Calculated properties

PBEsol gives a sheet of Ti2S2Se a DOS near EF (about ±0.2 eV) of 0.788 states/eV per atom. PBE gives La2YLuO6 (P3m1) a formation energy of -3.48 eV atom⁻¹. PBEsol predicts that Al3InNAs3 (Cm, #8) (under biaxial strain of +3% in the (001) plane) has a volume of 20.5 Å³ per atom. PBEsol gives Pb3Se2Te (P-6m2, #187) a formation energy of -0.35 eV atom⁻¹. PBE gives TiSi (Cmmm, #65) a longest Si bond length in the first coordination shell of 2.829 Å. PBE gives GaCo2Er6 (Immm, #71) a lattice constant a of 9.148 Å, a b-axis lattice constant of 9.429 Å and a unit-cell edge length c of 9.755 Å. PBE predicts that GeNiSi (F-43m, #216) (under biaxial strain of +2% in the (001) plane) has a DOS near EF (about ±0.2 eV) of 0.354 states/eV per atom, a mean Fermi speed of 7.414 10⁵ m/s, a total energy per atom referenced to zero strain of 5.411 meV per atom and a mean in-plane stress (negative in compression) of 2.765 GPa. LDA gives Cu2VSc (P4/mmm, #123) a DOS near EF (about ±0.2 eV) of 1.045 states/eV per atom, a mean Fermi speed of 2.428 10⁵ m/s, a spin polarisation of the electronic states near the Fermi level of 13.55 % and a maximum local spin moment of 1.447 Bohr magnetons. PBE gives Sn5Co2Y3Ge2 (Cmmm, #65) a volume of 21.9 Å³ per atom. PET-MAD-S 1.6 (machine-learned potential) predicts that ordered Sc0.5Ga0.5N (P3m1, #156) has a volume of 12.9 Å³ per atom. r²SCAN predicts that CsCl-type FeCo has a volume of 11.4 Å³ per atom. Measurements on it find a volume of 11.66 Å³/atom (diffraction). PET-OMat-S (machine-learned potential) gives GaAlAsSb (R3m) (-1% uniaxial strain along [0001]) a volume of 26.5 Å³ per atom. HSEsol predicts that Sc3In2AlN6 (P3m1) (+1.5% biaxial strain in the (0001) plane) has a computed electronic band gap of 1.75 eV. LDA gives MoNbS2Se2 (P3m1, #156) (under biaxial strain of -2.4% in the (0001) plane) a DOS near EF (about ±0.2 eV) of 0.463 states/eV per atom. CHGNet 0.3.0 (machine-learned potential) gives ordered Si0.375Ge0.625 (P-43m, #215) (+1% biaxial (001) strain at constant perpendicular cell length) a lowest zone-centre optic mode frequency (negative when imaginary) of 41.84 cm^-1. r²SCAN+D4 gives BiAlO3 (R-3, #148) (under biaxial strain of -1.2% in the (0001) plane) a total energy per atom referenced to zero strain of 3.278 meV per atom and a mean in-plane stress (negative in compression) of -3.107 GPa.